First-principles data

compound & symmetry & system & experimental value & method & remark & result \\
\hline
Ni-Al compound Ni$_3$Al$_4$ & R$\bar{3}$m & - & - & PET-OMat-S (machine-learned potential) & - & shear modulus (Hill average) 47.04 GPa; Young's modulus (Hill average) 125.1 GPa; elastic constant C11 167.3 GPa; elastic constant C12 106.0 GPa; elastic constant C13 68.74 GPa; elastic constant C33 299.0 GPa \\
Si$_2$CGe & P6$_3$mc & $\mathrm{Ga_{Si}}$ (3-fold site), 6.25% Ga doping & - & DFT (PBEsol) & doubtful & lattice constant c 11.94 Å; change in volume per atom 1.230 % \\
VCrCSi & R3m & - & - & r2SCAN meta-GGA & - & density of states within about 0.4 eV of the Fermi level 0.493 states/eV per atom; spin polarisation near the Fermi level 0.55 %; largest spin moment on one atom 2.453 μB \\
dhcp aluminium & - & - & Al (Fm-3m): volume = 16.60 Å³/atom (diffraction) & DFT-LDA & - & volume 16 Å³/atom \\
Mg3ZnO4 & R-3m & - & - & DFT (PBEsol) & - & computed band gap 3.3 eV \\
NaYF4 & R-3m & (11-20) surface, 5.7 Å film & - & HSEsol & - & electron affinity 1.3 eV \\
Au-In-Ga compound Au$_2$InGa$_2$ & P6$_3$/mmc & (0001) face, 19.7 Å thin film & - & DFT (PBEsol) & doubtful: it includes the strain energy of another functional's geometry & surface energy 0.8 J/m2 \\
La-Zn-Pt compound LaZnPt$_4$ & Cmmm & - & - & SevenNet-l3i5 (machine-learned potential) & - & formation energy -0.8 eV/atom \\